crystal & space group & method & result & observed \\
\hline
Br$_{5}$Pb$_{2}$Rb & I4/mcm, No. 140 & r²SCAN+rVV10 & formation energy per atom -1.3 eV per atom & - \\
BiNi$_{8}$Pb & Cm, No. 8 & HSE06 hybrid DFT & calculated band gap 0.0 eV & - \\
KBeSi & P-6m2 & r2SCAN meta-GGA & net magnetic moment μ 0.1 μ_B/atom & - \\
alpha-Cr$_{2}$Ti & - & r2SCAN meta-GGA & net magnetic moment μ 0.0 μ_B/atom & - \\
CrI2 & Pbcn & r²SCAN+rVV10 & mean atomic volume 31 Å³/atom & CrI2 (Cmc21): volume 33.43 Å³/atom (diffraction) \\
LiRhSbZn & F$\bar{4}$3m, No. 216 & r2SCAN meta-GGA & G 26 GPa; modulus of elasticity 73 GPa & - \\
K2BaO2 & C2/c & HSE06 hybrid DFT & mean atomic volume 24 Å³/atom & - \\
AsLiRhTi & F$\bar{4}$3m, No. 216 & r2SCAN meta-GGA & mean atomic volume 14 Å³/atom & - \\